Simulation summary

Calculations on the (110) surface of RbAgC2 (P4/mmm) (9.5 Å film) with HISS yield a theoretical smallest direct gap of 3.961 eV.

Calculations on the (010) surface of CdHg2Te3 (Cc) (20.7 Å film) with HSE yield a theoretical smallest direct gap of 0.923 eV.

Calculations on the (11-20) surface of B3P2As (P3m1) (6.5 Å film) with HSE yield a theoretical smallest direct gap of 1.542 eV.

Calculations on a (010) slab of Ga₃P₂As (Cc, No. 9) (5.8 Å film) with GGA-PBEsol yield a theoretical smallest direct gap of 0.615 eV.

With rVV10, we obtain for BSe (P3̄m1, No. 164) a theoretical smallest direct gap of 2.884 eV.

With HSE, we obtain for AuCuF₆ (P2₁/c, No. 14) a theoretical smallest direct gap of 0.699 eV.

With HSE, we obtain for a (010) slab of Ba₂CaUO₆ (P2₁/c, No. 14) (12.2 Å film) a theoretical smallest direct gap of 3.416 eV.

With r²SCAN, we obtain for a (100) slab of ordered PbS₀.₅Se₀.₅ (Pmn2₁, No. 31) (8.6 Å film) a theoretical smallest direct gap of 1.476 eV. Experimentally, bulk PbS0.5Se0.5 (alloy, Fm-3m) has a band gap of 0.33 eV (300 K).